Lu2Pr2BaO7 (space group P21) by r2SCAN meta-GGA → ΔEf -3.54 eV per atom
ZnIr2Mg2 (space group I4/mmm) by r2SCAN meta-GGA → ΔEf -0.27 eV per atom
Zr2SbSe6 (space group P-31m) by r²SCAN+rVV10 → ΔEf -1.08 eV per atom
Ga2PtNa (space group R-3m) by r2SCAN meta-GGA → ΔEf -0.50 eV per atom
Ba2RhPd (space group Cm) by r2SCAN meta-GGA → ΔEf -0.36 eV per atom
FeMo20Si42 (space group P2) by r2SCAN meta-GGA → ΔEf -0.41 eV per atom
InBa2AsTe2 (space group Pnma) by r²SCAN+rVV10 → ΔEf -1.42 eV per atom
Ti2TaN3 (space group P-3m1) by r2SCAN meta-GGA → ΔEf -1.64 eV per atom
Cu3AsSe2S2 (space group C2) by HSE06 hybrid DFT → ΔEf -0.27 eV per atom
cubic niobium nitride by r2SCAN meta-GGA → ΔEf -1.11 eV per atom [measured: NbN (phase not stated): formation enthalpy -56.2 kcal/mol (298 K)]
Sr5Pt2Cu2Sb4Cl2 (space group R-3m) by r²SCAN+rVV10 → ΔEf -1.32 eV per atom
thortveitite-type indium disilicate by r2SCAN meta-GGA → ΔEf -2.51 eV per atom
Sn3AgSr (space group I4mm) by r2SCAN meta-GGA → ΔEf -0.33 eV per atom
BaO (barium oxide) (space group F-43m) by r2SCAN meta-GGA → ΔEf -2.66 eV per atom [measured: BaO (Fm-3m): formation enthalpy -548 kJ/mol (quoted experimental value)]
MnSbS2Br (space group C2/m) by r²SCAN+U+rVV10 → ΔEf -0.79 eV per atom
Re7Zr2N14 (space group C2221) by DFT (PBEsol) → ΔEf -0.51 eV per atom
TiMn2NiO6 (space group R-3) by r²SCAN+U → ΔEf -2.23 eV per atom
Mg7Pt9 (space group P4/mmm) by r2SCAN meta-GGA → ΔEf -0.82 eV per atom
Ti2InN (space group P-3m1) by r2SCAN meta-GGA → ΔEf -1.05 eV per atom
V5B12 (space group P6/mmm) by DFT (PBEsol) → ΔEf -0.67 eV per atom
CmZnPO (space group R-3m) by r2SCAN meta-GGA → ΔEf -1.96 eV per atom
C14 FeBe2 (space group P63/mmc) by r2SCAN meta-GGA → ΔEf -0.23 eV per atom
La3AsTe3 (space group P213) by r²SCAN+rVV10 → ΔEf -1.85 eV per atom
Ga6Rb2CsGe7As4 (space group F-43m) by r²SCAN+rVV10 → ΔEf -0.28 eV per atom
V8O9 (space group P-1) by HSE06 hybrid DFT → ΔEf -2.56 eV per atom
C2SF6 (space group P-1) by r²SCAN+rVV10 → ΔEf -1.15 eV per atom
Dy8Si8O27 (space group P2/m) by r2SCAN meta-GGA → ΔEf -3.46 eV per atom
Bi2PbZn8Ni10 (space group I4/mmm) by r2SCAN meta-GGA → ΔEf -0.15 eV per atom
Zn3Pd3RhLi (space group R-3m) by r2SCAN meta-GGA → ΔEf -0.57 eV per atom
M'-LuTaO4 (space group P2/c) by r2SCAN meta-GGA → ΔEf -3.52 eV per atom
AgZn2GaTe4 (space group I-42m) by r²SCAN+rVV10 → ΔEf -0.41 eV per atom
Tm3CuGeS7 (space group P63) by r2SCAN meta-GGA → ΔEf -1.65 eV per atom